First-principles data

When Al0.75Ga0.25N (alloy, wurtzite, P63mc) is measured, the band gap is 5.25 eV (film, 300 K, deep-UV photoluminescence).
Task: estimate the HSE06@PBE result for GaAl3N4 in P-43m (-2% biaxial strain in the (001) plane).
Answer: theoretical minimum direct band gap 4.576 eV

Q: What does PET-OMAD-S (machine-learned potential) give for a sheet of SnBiSbSe4?
A: The average in-plane Young's modulus Y2D is 52.90 N/m.

Q: What does PBE+D3 give for rhombohedral perovskite CsGeBr3?
A: The average volume per atom is 36 Å³ per atom.

Q: What does r2SCAN+D4 give for RbLiIBr in No. 160?
A: The average volume per atom is 33 Å³ per atom.

Task: estimate the PBE result for In2GaAlN4 in No. 39.
Answer: mass density 5.915 g/cm3, mean NN distance 1.981 Å, a 6.772 Å, cell length b 6.736 Å and lattice parameter c 9.413 Å

Q: What does vdW-DF2 give for ordered W0.5Mo0.5O3 in No. 38?
A: The conduction-band effective mass is 0.47 m₀.

Q: What does PBE give for Pb2ZrNbO6 in No. 225?
A: The a is 8.255 Å, the mass density is 8.201 g/cm3, the mean NN distance is 2.209 Å and the shortest interatomic distance involving Pb is 2.919 Å.

Task: estimate the PBEsol result for Na6Cl5I in Cmmm (+1% biaxial strain in the (001) plane).
Answer: average volume per atom 24 Å³ per atom

Task: estimate the rigid-ion Morse (force field) result for Ni2ZrTiO6 in R3.
Answer: C44 57.19 GPa, polycrystalline Poisson's ratio ν (Hill average) 0.304, polycrystalline longitudinal elastic wave velocity vl 7.034 km/s, transverse elastic wave velocity in the polycrystal 3.734 km/s and Debye temperature ΘD from the average sound velocity 557.9 K

Task: estimate the PBEsol result for spinel MgTi2O4 ((001) biaxial strain, ε = -1%).
Answer: magnetization M 0.0 μ_B/atom

Measurements on unstrained Lu (P63/mmc) find a volume of 29.50 Å³/atom (diffraction).
Q: What does r²SCAN give for Lu in No. 194 (ε_[0001] = -2.25%, uniaxial)?
A: The average volume per atom is 29 Å³ per atom.

Q: What does PBE give for Ir11Ni in P-6m2 (+2.4% uniaxial strain along [1-100]) (remark: doubtful)?
A: The ΔE vs. the undeformed cell is 11.83 meV per atom.

Q: What does r2SCAN+D3(BJ) give for Al3SbAs2 in No. 119?
A: The theoretical E_gap is 1.5 eV.

Measurements on GeO2 (P42/mnm) find a band gap of 4.68 eV (rutile).
Task: estimate the HSE06@PBE result for rutile GeO2 in No. 136.
Answer: theoretical E_gap 3.4 eV

Q: What does PBEsol give for AlSbO4 in No. 152 (remark: doubtful: it includes the strain energy of another functional's geometry)?
A: The ΔHf is -1.9 eV/atom.

Task: estimate the PBEsol result for a sheet of RhO2.
Answer: a 3.045 Å, mean NN distance 1.983 Å, height difference Δz between the highest and lowest atoms 1.836 Å, min. O–1NN distance 1.983 Å and maximum first-shell O–neighbour separation r_max 1.983 Å

Q: What does SCAN give for Zr3GeO8 in No. 10?
A: The theoretical E_gap is 2.7 eV.

Task: estimate the PBEsol result for GaAlNP in No. 156 (ε_[0001] = +2%, uniaxial).
Answer: ΔE vs. the undeformed cell 4.197 meV per atom and uniaxial tensile stress (negative in compression) 4.523 GPa

Task: estimate the PBE result for rutile NiF2.
Answer: conduction-band effective mass 2.14 m₀

Task: estimate the r2SCAN+rVV10 result for HfSnS3Se in No. 156 (ε_[1-100] = -1.2%, uniaxial).
Answer: reciprocal of the direction-averaged inverse hole effective mass 0.332 m₀

Q: What does PBEsol give for Sc2InN3 in No. 12 (shear strain of +1.8% between the [010] and [001] directions)?
A: The theoretical E_gap is 1.4 eV.

Task: estimate the PBEsol result for Na2PdC2 in No. 164.
Answer: conduction-band effective mass 0.21 m₀

Q: What does PET-OMat-S (machine-learned potential) give for Co2IrPd2Si5 in No. 99?
A: The ΔHf is -0.3 eV/atom.

Task: estimate the MACE-MPA-0 (machine-learned potential) result for ordered Sn0.125Si0.875 in No. 215.
Answer: average volume per atom 22 Å³ per atom

When HfO2 (Fm-3m) at ambient pressure is measured, the volume is 11.15 Å³/atom (diffraction).
Task: estimate the PET-OMat-S (machine-learned potential) result for cubic HfO2 in Fm-3m (at 16 GPa).
Answer: average volume per atom 10 Å³ per atom

Q: What does r²SCAN give for RuNbO4 in No. 65?
A: The density of states N(E) averaged over approximately EF ± 0.2 eV is 0.529 states/eV per atom, the spin polarization P close to the Fermi level is -67.67 % and the max. atomic spin moment ms is 0.864 μ_B.

Q: What does PBE give for Ag4PdNiSn2 in No. 115 (shear strain of +4.5% between the [001] and [110] directions)?
A: The ΔE vs. the undeformed cell is 5.174 meV per atom and the tangential stress is 2.000 GPa.

In experiments on unstrained SbO2 (Pna21), the band gap is 3.26 eV (powder, UV-vis absorption at room temperature).
Task: estimate the HSE06@PBE result for β-SbO2 in C2/c (+3% uniaxial strain along [100]).
Answer: theoretical minimum direct band gap 3.260 eV

Q: What does PW91 give for PtNi3Al4 in No. 146 (in the PtNi3Ga4 lattice)?
A: The density of states N(E) averaged over approximately EF ± 0.2 eV is 0.286 states/eV per atom.

As measured, unstrained Ag2S (argentite/acanthite) has a density of 7.3 g/cm³.
Task: estimate the PBEsol result for Ag2S in No. 63 ((100) biaxial strain, ε = -2.4%).
Answer: a 4.738 Å, cell length b 6.772 Å, lattice parameter c 7.025 Å, mass density 7.303 g/cm3, mean NN distance 2.427 Å and min. Ag–1NN distance 2.396 Å

Task: estimate the PBE0@PBE result for BiSeCl in No. 62.
Answer: theoretical E_gap 2.9 eV

Q: What does SevenNet-0 (machine-learned potential) give for GeSi5 in Pmma (at 3 GPa) (remark: without LO-TO splitting)?
A: The highest Γ-point phonon frequency is 414 cm⁻¹.